First-principles data

Task: estimate the r2SCAN result for ZrVC2 (space group R-3m).
Answer: lowest optical phonon frequency at Γ (imaginary shown as negative) 170.3 cm-1

Task: estimate the PBE result for CGe$_3$PbSi$_3$ (space group No. 160) (at 6 GPa).
Answer: average DOS within approximately ±0.2 eV of the Fermi level 0.252 states/eV per atom

Task: estimate the PBEsol result for CuPt-ordered GaP$_{0.5}$As$_{0.5}$ (under uniaxial strain of +3% in the [0001] direction).
Answer: lowest optical phonon frequency at Γ (imaginary shown as negative) 69.68 cm-1

Q: What does r2SCAN give for ordered Cd$_{0.5}$Hg$_{0.5}$S (space group No. 160) ((0001)-plane biaxial strain: +2.4%)?
A: The computed band gap is 0.37 eV.

Task: estimate the PBE result for NaCl-type tin antimonide.
Answer: volume 29.5 Å3/atom
Experiment gives it a volume of 28.79 Å³/atom (diffraction).

Task: estimate the PET-OMat-S (machine-learned potential) result for AlBLa$_3$ (space group No. 221).
Answer: lowest optical phonon frequency at Γ (imaginary shown as negative) -46.17 cm-1

Q: What does PET-OMAD-S (machine-learned potential) give for AlAs$_2$Ga$_2$Sb (space group No. 156)?
A: The lowest optical phonon frequency at Γ (imaginary shown as negative) is 47.65 cm-1.

Task: estimate the LAK result for ordered Sn$_{0.4}$Si$_{0.6}$C (space group No. 156).
Answer: computed direct band gap 2.538 eV

Q: What does PBE give for Si2GeO6 (space group C222) (-2.4% biaxial strain in the (001) plane)?
A: The largest Ge–ligand distance in the first coordination shell is 1.739 Å and the (001) out-of-plane strain is 2.881 %.

Q: What does PBEsol give for SnTi$_6$Zn (space group No. 187)?
A: The a-axis length is 5.718 Å, the c-axis lattice parameter is 4.671 Å, the density is 5.918 g cm⁻³, the average distance from each atom to its closest neighbor is 2.850 Å, the shortest bond length from Ti to its first coordination sphere is 2.838 Å and the largest Ti–ligand distance in the first coordination shell is 2.879 Å.

Task: estimate the PW91 result for ordered Hf$_{0.4}$Zr$_{0.6}$O$_2$ (space group No. 139) ((001)-plane biaxial strain: +3.6%).
Answer: computed band gap 2.74 eV

Q: What does rev-vdW-DF2 give for Al$_2$AsIn$_2$N$_3$ (space group No. 156)?
A: The average DOS within approximately ±0.2 eV of the Fermi level is 0.100 states/eV per atom.

Task: estimate the PBEsol result for B20 cobalt monogermanide (remark: doubtful: it includes the strain energy of another functional's geometry).
Answer: total-energy difference E − E_C2/m -14.71 meV/atom

Q: What does PBE give for Nb3CN2 (space group P-6m2) (-3% biaxial strain in the (0001) plane)?
A: The average DOS within approximately ±0.2 eV of the Fermi level is 0.385 states/eV per atom, the E(ε) − E(0) is 46.36 meV/atom and the mean in-plane stress σ$_∥$ (positive = tensile) is -23.25 GPa.

Task: estimate the r2SCAN result for SrZrO3 (space group Pnma) (-3% uniaxial strain along [010], other dimensions held).
Answer: computed band gap 4.34 eV

Task: estimate the GW (G₀W₀@PBE) result for ordered Ge$_{0.75}$Si$_{0.25}$O$_2$ (space group No. 10) ((100)-plane biaxial strain: +2%).
Answer: computed direct band gap 4.178 eV